Computed values

Compound & Space group & System & Functional & Remark & Result & expt. \\
\hline
SnSiC2 & P3m1 & - & GGA-PBE & - & m$_{e}$* 0.41 m0 & - \\
CdLaYO4 & I4mm & - & GGA-PBE & - & crystallographic density D$_{x}$ 6.176 g cm⁻³; average nearest-neighbor distance ⟨d$_{NN}$⟩ 2.130 angstrom; unit-cell edge length a 4.131 angstrom; lattice constant c 12.74 angstrom; ⟨d⟩ from the Cd site to its 6 NNs 2.264 angstrom & - \\
SnLi$_{2}$N$_{2}$ & P$\bar{3}$m1, trigonal & - & GGA-PBE & - & direction-averaged optical dielectric constant 6.188; mean long-wavelength refractive index 2.487; optical birefringence (extraordinary minus ordinary) -0.300 & - \\
ZnHg$_{4}$S$_{2}$Te$_{3}$ & R3m, rhombohedral & - & Stillinger-Weber (force field) & - & lowest optical phonon frequency at Γ (imaginary shown as negative) 24.51 cm⁻¹ & - \\
Ti$_{2}$S$_{3}$Se & - & 2D sheet, keeping the Hf$_{2}$S$_{3}$Se lattice & GGA-PBEsol & doubtful: the cells may differ in a second way, such as a distortion that only some of them made, so their differences needn't come from the stated change & ionization energy 6.00 eV & - \\
Li2NbBiO6 & R3 & - & MACE-MPA-0 (machine-learned potential) & without LO-TO splitting & highest optical phonon frequency at Γ 675 cm⁻¹ & - \\
zincblende gallium bismide & F$\bar{4}$3m, cubic & (110) plane strained biaxially by -3% & r²SCAN & - & DOS within ~0.2 eV of E$_{F}$ 0.076 states/eV per atom & - \\
Zr$_{2}$HfO$_{6}$ & P$\bar{3}$m1, trigonal & - & HSE & - & calculated band-gap energy 5.06 eV & - \\
wurtzite SiGe & P6$_{3}$mc, hexagonal & -1% axial strain in the [1$\bar{1}$00] direction & r²SCAN & without LO-TO splitting & highest optical phonon frequency at Γ 417 cm⁻¹ & Si0.5Ge0.5 (diamond-type random alloy, Fd-3m): highest zone-centre phonon = 490 cm⁻¹ (film, 300 K, Raman scattering) \\
SnSi$_{5}$C$_{6}$ & P3m1, trigonal & -4.5% strain along [0001], no Poisson relaxation & HSEsol & - & calculated lowest direct bandgap 3.210 eV & - \\
PbTaCSn & R3m, rhombohedral & - & rev-vdW-DF2 & - & ΔH$_{f}$ 0.47 eV per atom & - \\
CoAgLaGe$_{2}$ & I$\bar{4}$m2, tetragonal & - & PET-OMat-S (machine-learned potential) & - & ΔH$_{f}$ -0.41 eV per atom & - \\
PtSnS$_{2}$Se$_{2}$ & - & 2D sheet, both in-plane lattice constants changed by +2.4% & GGA-PBE & - & EA 4.80 eV & - \\
alpha-Si3N4 & P31c & - & GGA-PBEsol & - & volume per atom 10.6 A^3/atom & volume = 10.49 Å³/atom (diffraction) \\
Sn$_{2}$Ge$_{3}$Si$_{3}$ & Cm, monoclinic & +1% axial strain in the [100] direction & MACE-MPA-0 (machine-learned potential) & - & ΔE vs. the undeformed cell 0.739 meV/atom; longitudinal stress in uniaxial tension (+) or compression (−) 0.954 GPa & - \\
Zn$_{2}$CdMg$_{2}$O$_{5}$ & R3m, rhombohedral & +3% axial strain in the [0001] direction & PET-OMAD-S (machine-learned potential) & - & ΔE vs. the undeformed cell 5.883 meV/atom; longitudinal stress in uniaxial tension (+) or compression (−) 5.198 GPa & - \\
Pd2AuAg & C2/m & at 5 GPa & GGA-PBE & - & distance from palladium to the furthest atom in its first coordination sphere 2.832 angstrom; dilatation ΔV/V -3.198 % & - \\
manganese(II) selenide & P6$_{3}$/mmc, hexagonal & - & WC & - & volume per atom 18.6 A^3/atom & MnSe (P63mc): volume = 24.70 Å³/atom (diffraction) \\
Pt2Sn3 & P63/mmc & - & PET-OMat-S (machine-learned potential) & - & volume per atom 22.4 A^3/atom & volume = 21.08 Å³/atom (diffraction) \\
Y2Sc4GaN7 & I4mm & - & r²SCAN & doubtful: it includes the strain energy of another functional's geometry & ΔH$_{f}$ -1.77 eV per atom & - \\
Mo$_{2}$Nb$_{3}$ZrN$_{6}$ & P3m1, trigonal & (0001) plane strained biaxially by +2.4% & GGA-PBE & - & DOS within ~0.4 eV of E$_{F}$ 0.433 states/eV per atom; ΔE vs. the undeformed cell 21.65 meV/atom; mean in-plane stress (negative in compression) 12.81 GPa & - \\
aluminium nitride & - & -2% axial strain in the [0001] direction & PBE0 & - & calculated band-gap energy 6.25 eV & unstrained AlN (2H, P63mc): band gap = 6.2 eV (direct) \\
TaZrCl$_{6}$ & Fm$\bar{3}$m, cubic & - & SevenNet-0 (machine-learned potential) & - & longitudinal wave speed c$_{L}$ in a polycrystal 4.265 km s⁻¹; S-wave velocity of the polycrystalline material 2.435 km s⁻¹; Debye temperature from elastic constants 258.5 K & - \\
Al$_{2}$YLaO$_{6}$ & I$\bar{4}$2m, tetragonal & (001) plane strained biaxially by -0.5% & GGA-PBEsol & - & m$_{e}$* 0.64 m0 & - \\